Calculated properties

HgCdSbF (P6̄m2), in the unit cell of CdHgAsF / PBE+D3(BJ) / DOS within ~0.2 eV of EF 0.153 states/eV per atom / mean magnitude of the group velocity on the Fermi surface 7.238 10⁵ m/s
Cs₃BrI₂ (I4/mmm), biaxially strained by -1.5% in the (001) plane / SevenNet-l3i5 (machine-learned potential) / strain-induced change in total energy 1.720 meV per atom / ⟨σ∥⟩ (tension positive) -0.336 GPa
WCoAl2 (P4/mmm) / revPBE / DOS within ~0.2 eV of EF 0.525 states/eV per atom / mean magnitude of the group velocity on the Fermi surface 4.206 10⁵ m/s
PtNi5 (Cmmm), +2% uniaxial strain along [001] / GGA-PBE / total magnetic moment per atom 0.60 Bohr magnetons per atom
TiHfSr₂O₆ (Pmm2), biaxially strained by -1.5% in the (010) plane / r²SCAN / cell volume per atom 12.7 Å³/atom
ordered Ge₀.₅Si₀.₅C (Pmm2) / GGA-PBE (remark: doubtful: it includes the strain energy of another functional's geometry) / enthalpy of formation 0.66 eV/atom
AgV₂O₄ (I4₁/amd), magnetic ordering: ferromagnetic / GGA-PBE / DOS within ~0.4 eV of EF 0.749 states/eV per atom / degree of spin polarisation around EF 97.04 % / maximum site-projected spin moment 1.515 Bohr magnetons
Ni₃Pd (Pmmm) / BLYP / DOS within ~0.2 eV of EF 1.615 states/eV per atom / mean magnitude of the group velocity on the Fermi surface 2.221 10⁵ m/s / degree of spin polarisation around EF -79.52 % / maximum site-projected spin moment 0.705 Bohr magnetons
VRbF₃ (Pm3̄m) / RPBE / calculated band gap Eg 1.86 eV
AlInNSb (P3m1) / PET-OMat-S (machine-learned potential) / B0 64 GPa
V2TaCrC4 (C2/m), on the lattice of V2TaMoC4 / GGA-PBEsol / avg. NN distance rNN 2.058 angstrom / mean Cr-site bond distance (CN = 6) 2.122 angstrom
2H-aluminum nitride / PW91 / B0 196 GPa [measured: bulk modulus = 220 GPa (wurtzite)]
ordered W₀.₅Mo₀.₅Te₂ (P6̄m2) / rVV10 / lowest zone-center optical phonon frequency (negative if imaginary) 21.99 cm-1
MoWS2Te2 (P-6m2), +1.5% biaxial strain in the (0001) plane / PBE+D3(BJ) / cell volume per atom 21.0 Å³/atom
Li₆NBr₃ (Fm3̄m), P = 16 GPa / GGA-PBEsol / unit-cell parameter a 8.039 angstrom / density 3.777 g/cm3 / avg. NN distance rNN 2.034 angstrom / shortest Li–neighbor distance in the first coordination shell 1.769 angstrom / maximum first-shell Li–neighbour separation r_max 1.769 angstrom / relative volume variation -25.84 % [measured: Li6NBr3 (Fm-3m) at ambient pressure: a = 8.895 Å (diffraction)]
VTiGe₄ (F222), biaxially strained by -0.8% in the (001) plane / PET-OMAD-S (machine-learned potential) / strain-induced change in total energy 1.424 meV per atom / ⟨σ∥⟩ (tension positive) -1.962 GPa
SnAuNi₂ (P4/mmm), biaxially strained by +1.2% in the (001) plane / r²SCAN / DOS within ~0.2 eV of EF 0.511 states/eV per atom / mean magnitude of the group velocity on the Fermi surface 4.274 10⁵ m/s / strain-induced change in total energy 1.440 meV per atom / ⟨σ∥⟩ (tension positive) 1.169 GPa
Al₂GaScP₄ (P4/mmm), biaxially strained by +1% in the (001) plane / r²SCAN / (001) out-of-plane strain -0.676 %
wurtzite cadmium telluride / GGA-PBE / isotropic shear modulus μ (Hill approximation) 13.81 GPa / isotropic Young's modulus in the Voigt–Reuss–Hill (VRH) scheme 36.84 GPa / C11 56.75 GPa / C12 29.88 GPa / C13 23.70 GPa [measured: CdTe (F-43m): shear modulus = 14.2 GPa, Young's modulus = 38.1 GPa (literature aggregate value)]
In₂Cd₃SiO₈ (Cm), biaxially strained by -2% in the (100) plane / GGA-PBE / calculated band gap Eg 0.58 eV
As2SeTe2, sheet, on the lattice of Sb2SeTe2 / PET-OMat-S (machine-learned potential) / lowest zone-center optical phonon frequency (negative if imaginary) -61.04 cm-1
Ge₂SbInTe₅ (P3m1), 40% unlike-species pairs, P3m1 ordering / r2SCAN+rVV10 / cell volume per atom 29.4 Å³/atom
ordered Ge₀.₂₅Si₀.₇₅O₂ (P2/m), biaxially strained by -1% in the (010) plane / CHGNet 0.3.0 (machine-learned potential) / strain-induced change in total energy 2.035 meV per atom / ⟨σ∥⟩ (tension positive) -3.914 GPa
GeSi2O6 (C222), -1% biaxial strain in the (001) plane / HSE06@PBE / calculated band gap Eg 6.71 eV